Simulation summary

formula, symmetry, system, experiment, functional, result
Zr2CSe MAX phase, -, -, -, DFT (r2SCAN), magnetic moment per atom 0.00 Bohr magnetons per atom
Mo2C, "P-31m, No. 162", dilute Ga impurity, -, DFT (r2SCAN), Ga solution enthalpy 1.47 eV; enthalpy of solution of Ga at saturation 2.15 eV; Ga solute misfit volume ΔV -0.1 Å^3
B20 RhSi, P213, (201) surface, -, DFT (r2SCAN), WF 4.89 eV
RaErAuSe3, Cmcm, -, -, r²SCAN+rVV10, atomic volume 26.9 Å3/atom
LiCrTi2N4, Imma, -, -, DFT (r2SCAN), atomic volume 9.1 Å3/atom
rhombohedral Bi2Se3, -, (0001) surface, -, r²SCAN+rVV10, semilocal IP 5.73 eV; electron affinity (semilocal DFT) 5.11 eV
CaHfO3, "R-3, No. 148", (0001) surface, -, DFT (r2SCAN), ionisation energy 4.30 eV
Pd16S7, I-43m, (211) surface, -, RPBE, surface energy per unit area 0.67 J/m2
Sc5Se2, "C2/c, No. 15", face: (1 1 0), -, DFT (r2SCAN), Wulff-shape surface energy Σγ_hkl A_hkl/ΣA_hkl 1.05 J/m2; percentage of total facet area from the dominant form in the equilibrium morphology 17 %; Wulff shape flatness 1.03; elongation ratio of the Wulff shape 1.1; sphericity of the Wulff shape 0.96; formation energy E_f of 5 nm NPs -0.791 eV/atom
BaCaGaF7, "P2/c, No. 13", -, -, hybrid DFT (HSE06), calculated VBM–CBM gap 8.53 eV
SrCuSF, P4/nmm, -, band gap 3.1 eV, hybrid DFT (HSE06), calculated lowest direct bandgap 2.87 eV; calculated SOC-corrected band gap 2.86 eV
YB, "R-3m, No. 166", (0001) surface, -, DFT (r2SCAN), surface energy per unit area 0.90 J/m2